First-principles data

crystal & space group & system & method & result & measured \\
\hline
Co & Fm-3m & no spin & r2SCAN & cell volume per atom 9.9 Å^3/atom & Co (Fm-3m): volume = 11.17 Å³/atom (diffraction) \\
SnGeO4 & F-43m & - & GW (G₀W₀@PBE) & computed band gap 4.39 eV & - \\